Computed values

CdMg3Zn2Se6 (P3m1, No. 156) by vdW-DF-cx → m_e* 0.14 m_e
InGaSb2 (P-4m2), Ge substituting for In, 12.5% Ge by r2SCAN → unit cell dimension a 4.520 angstrom, c-axis lattice parameter 12.52 angstrom, mean dopant–neighbour distance over the 4 closest atoms 2.706 angstrom, relative change in mean atomic volume 0.002 %
tetragonal Fe2B (I4/mcm) by r2SCAN → unit cell dimension a 5.091 angstrom, c-axis lattice parameter 4.236 angstrom; vs experiment: a = 5.109, c = 4.249 Å (tetragonal I4/mcm, 0 K)
barium iron tantalate (P4/mmm, No. 123), H dopant on an O site (H_O) (next to 2 Fe), 16.7% H-doped by LDA (remark: doubtful) → M_tot per cell 1.974 μ_B, largest atomic spin magnetic moment 1.836 μ_B
LaRh2As2 (P4/nmm, No. 129), (100) surface, slab thickness = 6.5 Å by PBE → DOS near E_F (about ±0.2 eV) 0.702 states/eV per atom
WNbO4 (Cmmm, No. 65) by PBEsol → unit cell dimension a 6.977 angstrom, length of lattice vector b 7.038 angstrom, c-axis lattice parameter 2.762 angstrom, ρ 8.344 g/cm3, mean nearest-neighbour distance 1.990 angstrom, minimum interatomic distance 1.950 angstrom
ThSc3As4 (Pm-3m, No. 221), Sr dopant on a Th site (Sr_Th), sublattice concentration 1/4 by PET-OMat-S (machine-learned potential) → substitution energy 1.0 eV
polar orthorhombic hafnium oxide (Pca2_1, No. 29) by AM05 → computed widest gap in the density of states around E_F 4.397 eV, computed highest occupied to lowest unoccupied eigenvalue gap 4.397 eV; vs experiment: HfO2 (amorphous): band gap 5.7 eV (electron energy loss spectroscopy)
InAlO3 (R32, No. 155) by PBEsol → ⟨ε_∞⟩ 4.128, static refractive index n(0) averaged over directions 2.032, optical birefringence (extraordinary minus ordinary) -0.077
aluminum antimonide by PET-OMat-S (machine-learned potential) → V/N 30 Å^3/atom; vs experiment: volume 28.86 Å³/atom (diffraction)
Ga2Te2ClI (P2/m, No. 10), two-dimensional crystal, 4L by PBE+D3(BJ) → mean nearest-neighbour distance 2.485 angstrom, thickness excluding van der Waals radii 28.61 angstrom, average interlayer spacing 7.576 angstrom
SmPtSi3 (Fmm2) by PBE (remark: doubtful: the pseudopotential, basis or grid may have caused an error) → largest atomic spin magnetic moment 5.385 μ_B
Co3PtGeSi3 (R3, No. 146), neutral Co-on-Pt antisite defect (Co_Pt), 32-atom supercell by PBE → DOS near E_F (about ±0.4 eV) 0.394 states/eV per atom
ruthenium diboride (Pmmn, No. 59), neutral B vacancy (V_B), 24-atom simulation cell, Ru-rich chemical potentials by PET-MAD-S 1.6 (machine-learned potential) → formation energy 1.1 eV
Sc3Al2N5 (C2/m), (100) surface, 13.2 Å film by PBEsol → computed energy band gap 0.9 eV
ordered In0.5Al1.5O3 (R3, No. 146), neutral Al-on-In antisite defect (Al_In), 40-atom cell, chemical potentials of the pure elements by PBEsol → formation energy -3.5 eV
TaZrS4 (P2/m, No. 10), neutral Ta-on-Zr antisite defect (Ta_Zr), 24-atom cell, chemical potentials of the pure elements by PBE+D3(BJ) → formation energy 1.6 eV
AlB2-type zirconium diboride, (11-20) surface, slab thickness = 9.4 Å by LDA (remark: doubtful: the k-mesh, or the interpolation on it, may be too coarse) → DOS near E_F (about ±0.2 eV) 0.449 states/eV per atom
YRu3B2 (Cmmm, No. 65), Sr dopant on an Y site (Sr_Y), 1-in-6 doping, with -1.6% equibiaxial strain parallel to (10-10) by PET-OMAD-S (machine-learned potential) → substitution energy 1.7 eV
orthorhombic barium hydride by WC → computed smallest direct gap 3.220 eV
MoSSe (P6_3mc, No. 186), two-dimensional crystal, 1L by HSE06@PBE → computed smallest direct gap 2.311 eV
PtPdNi2 (Pmmm), (110) surface, 8.7 Å film by MACE-MPA-0 (machine-learned potential) → specific surface energy 1.7 J m-2
bcc indium, substitutional Cd dopant (Cd_In), sublattice concentration 1/32 by PBE (remark: doubtful) → DOS near E_F (about ±0.4 eV) 0.506 states/eV per atom
ZrSnS2Se2 (P2/m), sheet, 1 layer by r2SCAN+rVV10+SOC → EA 6.3 eV